SnAg6SO8 in I41/amd, tetragonal (-1% equibiaxial strain in (110)) was studied in GGA-PBEsol, where its strain-induced change in total energy equals 0.927 meV atom⁻¹ and its ⟨σ_∥⟩ (tension positive) equals -0.898 GPa.

Within DD-RSH-CAM, C2H6O6 in P21/c, monoclinic (external pressure of 3 GPa) is found to have a theoretical minimum direct band gap of 8.496 eV.

Cd3Ni2Zr in P6/mmm, hexagonal was studied in GGA-PBEsol, where its E_f equals 0.1 eV/atom.

Co6TiGe6 in P6/mmm, hexagonal (-3% [11-20] uniaxial strain) was studied in GGA-PBEsol, where its D(E) averaged from about 0.4 eV below to about 0.4 eV above E_F equals 0.809 states/eV per atom, its strain-induced change in total energy equals 10.60 meV atom⁻¹ and its uniaxial stress (tension positive) equals -9.093 GPa.

Al5Ir4Pt in P4/m, tetragonal was studied in r2SCAN meta-GGA, where its volume equals 14 Å³ per atom.

rocksalt SnSe was studied in HSE06 hybrid DFT (remark: doubtful: it includes the strain energy of another functional's geometry), where its structural energy difference relative to the I4/mmm form equals -25.60 meV atom⁻¹.

TiZrO4 in C2/m was studied in r2SCAN meta-GGA, where its volume equals 13 Å³ per atom.

CeNi2P2 in I4/mmm (+1.6% biaxial strain in the (100) plane, other dimensions held) was studied in GGA-PBEsol (remark: doubtful: the average over energy may be far from the value at the Fermi level itself, and can even change the other way), where its D(E) averaged from about 0.2 eV below to about 0.2 eV above E_F equals 1.161 states/eV per atom.

LiBiSi2O6 in R3 was studied in CHGNet 0.3.0 (machine-learned potential) (remark: without LO-TO splitting), where its ω_max(Γ) equals 835 1/cm.

Within GGA-PBEsol, Hf2SSeTe2 in Pmm2, orthorhombic is found to have a volume of 28 Å³ per atom.

Ga5Ir2 in C2/c, monoclinic (-3% [010] uniaxial strain, lateral dimensions fixed) was studied in r²SCAN+SOC, where its D(E) averaged from about 0.4 eV below to about 0.4 eV above E_F equals 0.174 states/eV per atom.

Within DFT-LDA, AlAg in P6/mmm, hexagonal (cell parameters taken from AgIn) is found to have a theoretical band gap of 0.0 eV.

Within GGA-PBEsol, PdGeS in Pca21 (+1.5% biaxial strain in the (010) plane, other dimensions held) is found to have a strong-absorption onset (α = 10 μm⁻¹) of 0.838 eV, a reflectance at 589 nm of 55.89 %, a refractive index at 589 nm of 4.553, a 589 nm extinction coefficient of 3.234, a refractive index at 193 nm of 1.444 and a 193 nm extinction coefficient of 1.680.

CoVBaP2 in I-4m2, tetragonal (cell parameters taken from SrVCoP2) was studied in MS-B86bl, where its net magnetic moment μ equals 0.4 Bohr magnetons per atom.

Within DFT-LDA, Hg2Cd2MgS5 in C2/m, monoclinic is found to have a D(E) averaged from about 0.2 eV below to about 0.2 eV above E_F of 0.230 states/eV per atom.

Bi3Ba6N2 in I4/mmm, tetragonal was studied in GGA-PBEsol, where its D(E) averaged from about 0.4 eV below to about 0.4 eV above E_F equals 1.127 states/eV per atom.

Within r2SCAN meta-GGA, VCo7 in P-6m2 (remark: doubtful) is found to have a bulk modulus K of 213 GPa.

ZnHgTe2 in P63mc, hexagonal was studied in PET-OMAD-S (machine-learned potential), where its G_H equals 14.93 GPa, its E_VRH equals 40.21 GPa, its stiffness matrix element C11 equals 62.93 GPa, its stiffness matrix element C12 equals 35.76 GPa, its stiffness matrix element C13 equals 30.45 GPa and its stiffness matrix element C33 equals 73.48 GPa.

Within MACE-MPA-0 (machine-learned potential), Ba3CaPb2O8 in P-3m1 is found to have an E_f of -2.0 eV/atom.

Ti3Pt4Bi4 in I-42m (-2% biaxial strain in the (100) plane) was studied in PET-OMAD-S (machine-learned potential), where its volume equals 22 Å³ per atom.

AgSbS2 in Pnma, orthorhombic (external pressure of 3 GPa) was studied in r2SCAN meta-GGA, where its theoretical minimum direct band gap equals 1.675 eV. Experimentally, AgSbS2 (miargyrite, monoclinic, Cc) at ambient pressure has a band gap of 1.72 eV (powder, diffuse reflectance spectroscopy).

Co2Zr2Sc3 in C2/m, monoclinic (external pressure of 8 GPa) was studied in r2SCAN meta-GGA, where its D(E) averaged from about 0.2 eV below to about 0.2 eV above E_F equals 0.958 states/eV per atom.

NbTaTi10 in C2/m, monoclinic ((001)-plane biaxial strain: +3.6%, cell clamped out of plane) was studied in GGA-PBEsol, where its D(E) averaged from about 0.4 eV below to about 0.4 eV above E_F equals 1.685 states/eV per atom, its strain-induced change in total energy equals 33.27 meV atom⁻¹ and its ⟨σ_∥⟩ (tension positive) equals 8.055 GPa.

Within HSE06@PBE, chalcopyrite MgSiN2 (-1.2% equibiaxial strain in (001)) is found to have a theoretical minimum direct band gap of 5.021 eV. Experiment gives MgSiN2 (Pna21) a smallest direct gap of 6.35 eV (film, optical transmittance).

W3MoTe8 in Imm2, orthorhombic (-2% equibiaxial strain in (010)) was studied in r²SCAN+rVV10 (remark: doubtful), where its CBM effective mass equals 0.42 m_e.

Sb3Al5N7P in P3m1, trigonal was studied in PET-OMAD-S (machine-learned potential), where its volume equals 14 Å³ per atom.

Within HSE06 hybrid DFT, ZnRuLaSr3O8 in Amm2, orthorhombic (+1.6% equibiaxial strain in (100)) is found to have a theoretical band gap of 2.5 eV.

Within HSE06 hybrid DFT, Cr5B3 in I4/mcm, tetragonal (external pressure of 3 GPa) is found to have a D(E) averaged from about 0.4 eV below to about 0.4 eV above E_F of 0.514 states/eV per atom.

Al10WTi in P312, trigonal (+1% equibiaxial strain in (0001)) was studied in HSE06 hybrid DFT, where its D(E) averaged from about 0.4 eV below to about 0.4 eV above E_F equals 0.280 states/eV per atom and its spin polarization near the Fermi level equals -36.37 %.

Within HSEsol, Ga2MnSbO8 in Cmmm, orthorhombic (external pressure of 15 GPa) is found to have a maximum atom-resolved spin moment of 2.510 Bohr magnetons.

Within MS0, Cu2SrGeS4 in P3221, trigonal is found to have an E_f of -0.8 eV/atom.

Within SCAN, NiPtSi4 in P21212 (on the lattice of NiPtGe4) is found to have a D(E) averaged from about 0.4 eV below to about 0.4 eV above E_F of 0.379 states/eV per atom.